Calculated properties

Formula, Space group, System, Method, Remark, Result, expt.
CdK4As2, "R-3m, no. 166", at 6 gigapascals, PET-MAD-S 1.6 (machine-learned potential), -, volume 30.4 Å³/atom, CdK4As2 (R-3m) at ambient pressure: volume 38.42 Å³/atom (diffraction)
LiSrP, P-6m2, +2.4% biaxial strain in the (11-20) plane, DFT-HSE06, without LO-TO splitting, top optical phonon 422 cm-1, -
ordered Ta0.5Nb0.5MoP2, "Amm2, no. 38", -, DFT-HSE06, -, energy of formation -0.91 eV/atom, -
ordered Zr0.5Ti0.5PtSi, "P-4m2, no. 115", "(001) in-plane biaxial strain of -4.5%, no out-of-plane cell relaxation", DFT-r2SCAN, without LO-TO splitting, top optical phonon 389 cm-1, -